First-principles data

With PBEsol, we obtain for Sr2CaBi2 in Cmc21 (+2% biaxial strain in the (001) plane) an E_strain of 3.764 meV/atom and an average in-plane stress (σxx + σyy)/2 (tensile > 0) of 0.826 GPa.
Calculations on NbSe2 in Pa-3 with r2SCAN+rVV10 yield an atomic volume of 21.8 A^3/atom. When NbSe2 (P-6m2) is measured, the volume is 21.56 Å³/atom (diffraction).
Calculations on Na3Ba3Sb2Bi in P-62m, no. 189 with r2SCAN yield an atomic volume of 36.0 A^3/atom.
With PBEsol, we obtain for PdAuAg2 in P-3m1, no. 164 a DOS near EF (about ±0.2 eV) of 0.329 states/eV per atom and a mean carrier speed at the Fermi energy of 7.002 10⁵ m/s.
Calculations on IBrCl2 in P-1, no. 2 with HSE06+D3(BJ) yield a lowest zone-centre optic mode frequency (negative when imaginary) of 47.19 cm⁻¹.
Calculations on manganese metagermanate ilmenite ((0001) biaxial strain, ε = -0.5%) with rigid-ion Morse (force field) yield an E_strain of 0.710 meV/atom and an average in-plane stress (σxx + σyy)/2 (tensile > 0) of -2.172 GPa.
With revM06, we obtain for SnGa4Te7 in Pc, no. 7 a calculated band gap of 3.29 eV.
With PET-OMAD-S (machine-learned potential), we obtain for BaAgSn6 in P4/mmm, no. 123 a Hill-averaged shear modulus GH of 4.14 GPa, a Hill-averaged Young's modulus of 12.02 GPa, an elastic tensor component C11 of 48.43 GPa, an elastic tensor component C12 of 40.65 GPa, an elastic tensor component C13 of 37.70 GPa and an elastic tensor component C33 of 53.82 GPa.
Calculations on Hf2Nb3Te4 in Cm, no. 8 (+1.2% shear, axes [001] and [010]) with PBEsol yield a DOS near EF (about ±0.2 eV) of 0.444 states/eV per atom, an E_strain of 0.608 meV/atom and a shearing stress of 0.730 GPa.
Calculations on BeCdHgSe3 in P3m1, no. 156 ((0001) biaxial strain, ε = +1%) with r2SCAN yield a harmonic mean of the directional hole effective masses of 0.214 m_0, an E_strain of 1.178 meV/atom and an average in-plane stress (σxx + σyy)/2 (tensile > 0) of 0.823 GPa.
With r2SCAN, we obtain for Hf3TiN2 in Amm2 (+1% biaxial strain in the (001) plane) (remark: doubtful) an E_strain of 4.010 meV/atom.
Calculations on Co2Al2Pb in P-3m1 with HSE06 (remark: doubtful: it includes the strain energy of another functional's geometry) yield a formation energy from the elements of 0.16 eV/atom.
With PBEsol, we obtain for FeSi-type cobalt monogermanide ((001) biaxial strain, ε = -1.2%) an E_strain of 3.490 meV/atom and an average in-plane stress (σxx + σyy)/2 (tensile > 0) of -3.812 GPa.
With HSE06, we obtain for Ni3Si in Pm-3m a calculated band gap of 0.00 eV. In the lab, Ni3Si (Pm-3m) shows a band gap of 0 eV (metallic, no gap).
With MS2, we obtain for TaNbSi3C5 in P3m1, no. 156 (+2% strain applied along the [1-100] axis) a DOS near EF (about ±0.2 eV) of 0.307 states/eV per atom.
Calculations on PuCo3 in R-3m, no. 166 ((0001) biaxial strain, ε = +1.5%) with PBEsol (remark: doubtful) yield a DOS near EF (about ±0.4 eV) of 2.013 states/eV per atom, a spin polarization around the Fermi energy of 73.43 %, a maximum local spin moment of 4.600 μ_B, an E_strain of 4.911 meV/atom and an average in-plane stress (σxx + σyy)/2 (tensile > 0) of 3.807 GPa.
Calculations on AgAlSiTe4 in I-4, no. 82 with PET-OMAD-S (machine-learned potential) yield an atomic volume of 29.6 A^3/atom.
With HSEsol, we obtain for Mg2RuFeO6 in R3, no. 146 (R3 ordered phase, 100% dissimilar pairs) (remark: doubtful: the run may have ended in a false, metastable or unconverged electronic or spin state) a maximum local spin moment of 2.117 μ_B.
With HSE06, we obtain for chalcopyrite silver aluminum selenide a calculated smallest valence-to-conduction band gap at the same k-point of 2.353 eV and a median energy of optical transitions of 6.619 eV. As measured, it has a band gap of 2.55 eV.
With r2SCAN, we obtain for iron(II,III) oxide in Cmcm, no. 63 (remark: not the ground state) a DOS near EF (about ±0.4 eV) of 0.330 states/eV per atom, a spin polarization around the Fermi energy of -95.14 % and a maximum local spin moment of 4.043 μ_B. As measured, Fe3O4 (Fd-3m) has an ordered moment of 4 μB (powder, for Fe, 298 K, A (tetrahedral) site, room temperature uncertain).
With PBEsol, we obtain for Mg2Co2Ga3 in C2/m, no. 12 a DOS near EF (about ±0.2 eV) of 0.580 states/eV per atom.
Calculations on BaGa2PbO6 in R-3, no. 148 with LDA yield an atomic volume of 15.2 A^3/atom.
With LDA, we obtain for SrHg2Ga2 in P4/nmm, no. 129 a DOS near EF (about ±0.2 eV) of 0.374 states/eV per atom.
With CAM-B3LYP, we obtain for Ga4NPAs2 in Pmm2, no. 25 a calculated band gap of 3.30 eV.
With HSE06, we obtain for FeGaO4 in I41md, no. 109 a net magnetic moment μ of 0.00 μB/atom.
With BEEF-vdW, we obtain for IrNi3Cu4 in Cmm2, no. 35 a DOS near EF (about ±0.2 eV) of 1.143 states/eV per atom, a spin polarization around the Fermi energy of -44.47 % and a maximum local spin moment of 0.393 μ_B.
Calculations on Pb2TiTaO6 in P4/mmm with MACE-MPA-0 (machine-learned potential) yield a Hill-averaged shear modulus GH of 70.27 GPa, a Hill-averaged Young's modulus of 183.6 GPa, an elastic tensor component C11 of 278.3 GPa, an elastic tensor component C12 of 112.8 GPa, an elastic tensor component C13 of 104.7 GPa and an elastic tensor component C33 of 228.7 GPa.
Calculations on WPt2Co in Cmcm with r2SCAN yield a net magnetic moment μ of 0.38 μB/atom.
With r2SCAN, we obtain for Ru2Nb2C3 in C2/m (+2% biaxial strain in the (010) plane, other dimensions held) a calculated band gap of 0.00 eV.
With rVV10, we obtain for Ti2MoS2Se4 in P3m1, no. 156 a calculated band gap of 0.00 eV.
With TASK, we obtain for Si2GeSn in Pmm2, no. 25 ((001) biaxial strain, ε = +3%) a calculated smallest valence-to-conduction band gap at the same k-point of 0.777 eV.
Calculations on La2FeRhO6 in R-3, no. 148 with PBEsol yield a maximum local spin moment of 3.737 μ_B and a median energy of optical transitions of 2.320 eV.